Simulation summary

[DFT (r2SCAN)] tetracalcium trialuminate in I-43m: volume = 14.8 Å3/atom [observed: volume = 15.12 Å³/atom (diffraction)]
[r²SCAN+rVV10] K8FeSb7S16 in C2: volume = 28.3 Å3/atom
[r²SCAN+U+rVV10] ordered W0.6Mo0.4O3 in R3c: volume = 12.8 Å3/atom
[DFT (r2SCAN)] Cd3(BO3)2 in P-1: volume = 12.2 Å3/atom [observed: Cd3(BO3)2 (Pnnm): volume = 11.70 Å³/atom (290 K, diffraction)]
[hybrid DFT (HSE06)] lead titanate in R-3: volume = 18.5 Å3/atom [observed: PbTiO3 (P4mm): volume = 12.67 Å³/atom (158 K, diffraction)]
[DFT (r2SCAN)] PrRu2B2 in Fddd: volume = 14.9 Å3/atom
[r²SCAN+rVV10] Li2HgS2 in C2/m: volume = 19.6 Å3/atom
[hybrid DFT (HSE06)] Zn6PdO8 in Fm-3m: volume = 10.4 Å3/atom
[r²SCAN+rVV10] Cs2Sc6Se6S3 in P-31m: volume = 25.6 Å3/atom
[DFT (r2SCAN)] LiInC2 in R-3m: volume = 16.5 Å3/atom
[DFT (r2SCAN)] Ti4Nb2HgB10O2 in P-6m2: volume = 10.1 Å3/atom
[DFT (r2SCAN)] Ge2Nb9S6 in P-62m: volume = 18.6 Å3/atom
[r²SCAN+rVV10] GaP6N11 in Cm: volume = 9.9 Å3/atom
[DFT (r2SCAN)] GdSn22NbO48 in Cmm2: volume = 12.2 Å3/atom
[r²SCAN+rVV10] NaLu2CuSe4 in P2/m: volume = 23.0 Å3/atom
[DFT (r2SCAN)] BaSrSiS4 in Pnma: volume = 25.0 Å3/atom
[DFT (r2SCAN)] Hf2Sn2C in P6_3/mmc: volume = 19.2 Å3/atom
[r²SCAN+rVV10] Bi2NiO4 in P4/ncc: volume = 14.3 Å3/atom
[DFT (r2SCAN)] Fe4RhPt4B in P1: volume = 13.3 Å3/atom
[DFT (r2SCAN)] Nb2CuZn2Al in C2/m: volume = 14.6 Å3/atom
[r²SCAN+rVV10] B2TeF6 in P3_1: volume = 16.8 Å3/atom
[DFT (r2SCAN)] PdTe3 in R-3m: volume = 26.1 Å3/atom
[DFT (r2SCAN)] Hf8Cd2Al2N5 in R3m: volume = 15.2 Å3/atom
[r²SCAN+rVV10] TlPrS2 in R-3m: volume = 28.1 Å3/atom